First-principles data

| crystal | symmetry | system | theory | remark | result | experimental value |
|---|---|---|---|---|---|---|
| cubic GeSi4Sn3 | Pm-3m, #221 | - | PET-OMAD-S (machine-learned potential) | - | shear modulus (VRH average) 29.20 GPa; Young's modulus (Voigt–Reuss–Hill average) 77.24 GPa; highest zone-center phonon frequency of the computed cell 261.8 cm⁻¹; Poisson's ratio (Voigt–Reuss–Hill average) 0.323; longitudinal sound velocity v_l (polycrystalline) 4.532 km/s; v_t (polycrystal) 2.319 km/s | - |
| trigonal Pt4SSe6Te | P3m1, #156 | arsenic dopant on a selenium site (site 3 of 6), 1 of 24 replaced | PBE+D3(BJ) | - | lattice parameter along the a axis 3.787 Å; lattice parameter c 19.23 Å; mean dopant-site bond length (CN = 3) 2.522 Å; relative change in volume per atom -0.218 % | - |
| β-tin-type InSb | I-4m2 | Hg substituting for In, under -1% of biaxial strain in the (001) plane, 12.5% Hg | DFT (PBEsol) | - | D(E) averaged from about 0.4 eV below to about 0.4 eV above E_F 0.391 states/eV per atom | - |
| rhombohedral AlNi | R-3m, #166 | (10-10) facet, thickness t = 5.5 Å | r²SCAN+rVV10 | - | WF 4.46 eV | AlNi (CsCl structure (B2), Pm-3m): work function 4.81 eV ((110) face, photoemission low-energy cutoff) |
| tetragonal AuNa2 | I4/mcm, #140 | (101) facet, thickness t = 11.0 Å | DFT-LDA | doubtful: it includes the strain energy of another functional's geometry | E_surf 0.48 J m⁻² | - |
| orthorhombic BrCrS | Pmmn, #59 | free-standing 2D crystal, 2 layers thick | DFT (r2SCAN) | - | net magnetization 1.00 μ_B/atom | - |
| monoclinic MoS5Se3W3 | Cm, #8 | bismuth dopant on a selenium site (site 1 of 3), 1 of 6 replaced | PBE+D3(BJ) | - | energy of substitution 2.30 eV | - |
| SiTi | - | thin (010)-oriented layer, roughly 8 Å in thickness, outermost Ti sites occupied by Ta | WC | - | D(E) averaged from about 0.2 eV below to about 0.2 eV above E_F 0.665 states/eV per atom | - |